revPBE0 gives CsRbTe3 [Cc] a calculated maximum gap around the Fermi energy of 1.833 eV and a calculated HOMO-LUMO gap of 1.833 eV.

HSE12s predicts that BeSe8 [P1] (middle pair) has a calculated maximum gap around the Fermi energy of 0.910 eV and a calculated HOMO-LUMO gap of 0.910 eV.

DD-RSH-CAM predicts that the point defect Sb_Ca in cubic pyrochlore calcium pyrotantalate (1 in 8) (remark: doubtful: the k-mesh, or the interpolation on it, may be too coarse) has a calculated maximum gap around the Fermi energy of 2.611 eV and a calculated HOMO-LUMO gap of 0.709 eV.

HSE06+SOC gives IrBaCsH6 [F-43m] a calculated maximum gap around the Fermi energy of 3.765 eV and a calculated HOMO-LUMO gap of 3.765 eV.

r²SCAN+D3(BJ) gives the point defect Bi_Hf in orthorhombic perovskite strontium hafnate [Pnma] (1 in 8) (remark: doubtful: the moment doesn't fit the electron count, so bands are partly filled on this k-mesh) a calculated maximum gap around the Fermi energy of 2.193 eV and a calculated HOMO-LUMO gap of 0.000 eV. As measured, SrHfO3 (Pnma) has a band gap of 6.1 eV (film, spectroscopic ellipsometry).

r²SCAN+rVV10 gives WCuO3F2 [P21/m] a calculated maximum gap around the Fermi energy of 1.690 eV and a calculated HOMO-LUMO gap of 1.690 eV.

HISS predicts that Rb at the K position (3-fold site) in K7NbAs4 [Pmn21, No. 31] (1 in 14) has a calculated maximum gap around the Fermi energy of 1.913 eV and a calculated HOMO-LUMO gap of 1.913 eV. As measured, undoped K7NbAs4 (Pmn21) has a band gap of 1.8 eV.

HSEsol predicts that Al3InN3P [Pm] has a calculated maximum gap around the Fermi energy of 0.629 eV and a calculated HOMO-LUMO gap of 0.629 eV.